With HSE06 hybrid DFT, we obtain for NiRh7Pd2 (space group C2) (+1.6% biaxial strain in the (001) plane) a calculated energy gap of 0.00 eV.

Calculations on ordered Zn₀.₄Hg₀.₆Te (space group I4̄m2) with DFT-LDA (remark: doubtful: so small a gap may close between the k-points) yield a calculated energy gap of 0.02 eV.

With HSE06 hybrid DFT, we obtain for NiTiO3 (space group R32) (R32 order with 75% unlike pairs) a calculated energy gap of 3.28 eV.

With HSE06 hybrid DFT, we obtain for Sr₂Pt₄Si₃ (space group I4̄m2) (-3% (100) biaxial strain) a calculated energy gap of 0.00 eV.

With DFT (PBEsol), we obtain for orthorhombic TiNiSi (-2% [100] uniaxial strain) a calculated energy gap of 0.00 eV.

With MGGAC, we obtain for EuAgSeF (space group P4/nmm) a calculated energy gap of 0.00 eV. When it is measured, the band gap is 2.11 eV (powder, diffuse reflectance spectroscopy).

Calculations on CH₃SiNO (space group Pnma) (at 2 gigapascals) with DD-r2SCANH yield a calculated energy gap of 9.01 eV.

With DFT (PBEsol), we obtain for CaHF (space group P4₂22) a calculated energy gap of 3.21 eV.

With HSE12s+SOC, we obtain for Ba4SbO6 (space group R-3c) a calculated energy gap of 0.00 eV.

With DFT-LDA, we obtain for face-centered cubic Xe a calculated energy gap of 5.84 eV. In the lab, Xe (Fm-3m) shows a band gap of 9.28 eV (solid, exciton absorption spectrum).

Calculations on La₂O₃ (space group Pnma) (+1% (100) biaxial strain) with PBE0 yield a calculated energy gap of 4.64 eV. Experimentally, unstrained La2O3 (P-3m1) has a band gap of 6.0 eV (indirect, approximate).

Calculations on CuAl₂PSe₂ (space group I4̄m2) with DFT-LDA yield a calculated energy gap of 0.93 eV.